Computed values

Calculations on a neutral O vacancy defect (site 2 of 3) in Ti<sub>3</sub>NbO<sub>8</sub> (Cmmm) (supercell of 24 atoms) with r²SCAN yield a mean radial displacement of the defect's first coordination shell (positive outward) of 0.347 Å and a largest host-atom relaxation distance of 0.404 Å.

Calculations on the neutral vanadium self-interstitial in V<sub>2</sub>Zr<sub>2</sub>GeSi (P4mm) (24-site supercell, all Δμ = 0 relative to the elemental phases) with PET-OMat-S (machine-learned potential) yield a defect formation energy of 4.37 eV.

With r²SCAN, we obtain for Mg2Cd2HgSe5 (C2) a volume per atom of 27.9 Å3/atom.

Calculations on Ti<sub>8</sub>C<sub>5</sub> (R-3m) with RPBE (remark: doubtful: the average over energy may be far from the value at the Fermi level itself, and can even change the other way) yield a mean density of states in a window of roughly ±0.4 eV centred on E<sub>F</sub> of 0.505 states/eV per atom.

Calculations on a neutral Mg antisite on the Li site (site 1 of 5) in Li<sub>4</sub>Mg<sub>2</sub>SiSn (Cmm2) (supercell of 32 atoms) with GGA-PBEsol (remark: doubtful) yield a cell spin magnetic moment of 0.391 μ_B and a highest spin magnetic moment among all atomic sites of 0.006 μ_B.

When bulk SnSe2 (P-3m1) is measured, the band gap is 1.31 eV (indirect absorption edge at 5-300 K). Calculations on a sheet of CdI2-type SnSe<sub>2</sub> (N = 3 layers) with HSEsol yield a computed VBM–CBM gap of 1.22 eV.

Calculations on Hg<sub>4</sub>SeTe<sub>2</sub>S (Pm) with DFT-LDA (remark: doubtful: it includes the strain energy of another functional's geometry) yield a formation energy from the elements of -0.19 eV per atom.

When SiC (3C, F-43m) is measured, the formation enthalpy is -62.7 kJ/mol (298 K). With SevenNet-l3i5 (machine-learned potential), we obtain for 2H-SiC (P63mc) a formation energy from the elements of -0.27 eV per atom.

Calculations on a neutral Zn antisite on the Mg site in ZnCdMgO<sub>3</sub> (P3m1) (supercell of 24 atoms) with GGA-PBE yield a mean radial displacement of the defect's first coordination shell (positive outward) of 0.025 Å and a largest host-atom relaxation distance of 0.027 Å.

Calculations on a neutral Te-on-Pt antisite in PtTe2 (P-3m1) (27-atom cell) with PBE+D3(BJ) (remark: doubtful: the cell, or its vacuum, may be too small for this result) yield a mean radial displacement of the defect's first coordination shell (positive outward) of 0.208 Å and a largest host-atom relaxation distance of 0.208 Å.

With SevenNet-0+D3(BJ) (machine-learned potential), we obtain for a neutral Nb vacancy defect in B-Nb<sub>2</sub>O<sub>5</sub> (O-rich environment, 28 atoms per supercell) a defect formation energy of 7.36 eV.

Calculations on a neutral Cd vacancy (site 3 of 6) in Cd6SSe4Te (P3m1) (36-atom cell) with revPBE+D3(BJ) (remark: doubtful) yield a cell spin magnetic moment of 0.214 μ_B and a highest spin magnetic moment among all atomic sites of 0.039 μ_B.

Calculations on the (101) face of TiSb<sub>2</sub> (I4/mcm) (8.7 Å thick film) with GGA-PBEsol yield a workfunction of 4.16 eV.

When NaYS2 (R-3m) is measured, the band gap is 4.01 eV (doped, band edge in photoluminescence excitation). Calculations on Mg substituting for Na in NaYS2 (R-3m) (1 in 7) with r²SCAN yield a computed max. energy gap near E<sub>F</sub> of 2.599 eV and a computed HOMO-LUMO gap of 0.000 eV.

Calculations on the (100) surface of Ni4GeSi (Pmn21) (3.7 Å film) with DFT-LDA yield a workfunction of 4.85 eV.

With r2SCAN+SOC, we obtain for the (010) face of InAu<sub>2</sub>Sb (P2<sub>1</sub>/m) (8.6 Å thick film) (remark: doubtful) a mean density of states in a window of roughly ±0.2 eV centred on E<sub>F</sub> of 0.363 states/eV per atom.

Calculations on Sb<sub>4</sub>S<sub>3</sub>Te<sub>3</sub> (Cm) with PBE+D3(BJ) yield an average layer-to-layer distance of 9.544 Å.

Calculations on A7 P with DFT-LDA (remark: doubtful: differences from other cells or methods may come from unequal k-meshes, smearings or other settings) yield an elastic tensor component C<sub>44</sub> of 105.2 GPa.

With PBE+rVV10L, we obtain for the (10-10) face of Ru (7.0 Å thick film) (remark: doubtful: it includes the strain energy of another functional's geometry) a γ<sub>surf</sub> of 3.39 J/m2.

Calculations on a sheet of TiHfTeSe<sub>3</sub> with GGA-PBE (remark: doubtful) yield a workfunction of 5.12 eV.

Calculations on the (100) face of TiHfO<sub>4</sub> (P2<sub>1</sub>) (14.6 Å thick film) with GGA-PBEsol yield an IP of 7.30 eV.

Experiment gives Zr2Cu (I4/mmm) a formation enthalpy of -33 kJ/mol (by calorimetry). Calculations on Zr<sub>2</sub>Cu (C2/m) with GGA-PBEsol yield a formation energy from the elements of -0.09 eV per atom.

With MACE-MPA-0+D3(BJ) (machine-learned potential), we obtain for the (010) surface of Cd3ZnO4 (C2/m) (4.9 Å film) a γ<sub>surf</sub> of 1.36 J/m2.

With revPBE+D3(BJ), we obtain for the (0001) face of AuMg<sub>3</sub> (P6<sub>3</sub>/mmc) (12.7 Å thick film) (remark: doubtful: it includes the strain energy of another functional's geometry) a γ<sub>surf</sub> of 1.43 J/m2.